wurtzite indium phosphide by PET-MAD-S 1.6 (machine-learned potential) => cell volume per atom 26 Å^3/atom; vs measured: InP (F-43m): volume 25.41 Å³/atom (diffraction)
alpha-lithium aluminate, under biaxial strain of +1.2% in the (0001) plane by DFT-PBEsol => cell volume per atom 8 Å^3/atom; vs measured: unstrained LiAlO2 (P41212): volume 10.52 Å³/atom (diffraction)
La5YO9 [R3], +1.2% biaxial strain in the (0001) plane by SevenNet-0 (machine-learned potential) => cell volume per atom 16 Å^3/atom
Co5Cu [P-6m2] by DFT-PBE => cell volume per atom 11 Å^3/atom
ordered Ba0.5Sr0.5Hf0.5Zr0.5O3 [P4_2/mmc] by SevenNet-0+D3(BJ) (machine-learned potential) => cell volume per atom 15 Å^3/atom
ordered In0.25Al0.75N [Pm] by DFT-PBEsol => cell volume per atom 12 Å^3/atom
SnGe3Se3Te [Pm] by DFT (LDA) => cell volume per atom 24 Å^3/atom
Zn2MgO3 [P3m1], under biaxial strain of -1.2% in the (0001) plane by DFT-PBEsol => cell volume per atom 12 Å^3/atom
rock salt zirconium nitride by DFT-PBE => cell volume per atom 12 Å^3/atom; vs measured: volume 11.99 Å³/atom (diffraction)
Al4Ga2As3Sb3 [Cm], under biaxial strain of -0.75% in the (100) plane by DFT-PBEsol => cell volume per atom 26 Å^3/atom
rock-salt GaAs [Fm-3m] by DFT (LDA) => cell volume per atom 18 Å^3/atom; vs measured: GaAs (F-43m): volume 22.59 Å³/atom (diffraction)
ordered Hf0.2Zr0.4Ti0.4N [R-3m], -1% axial strain in the [0001] direction by DFT-PBEsol => cell volume per atom 11 Å^3/atom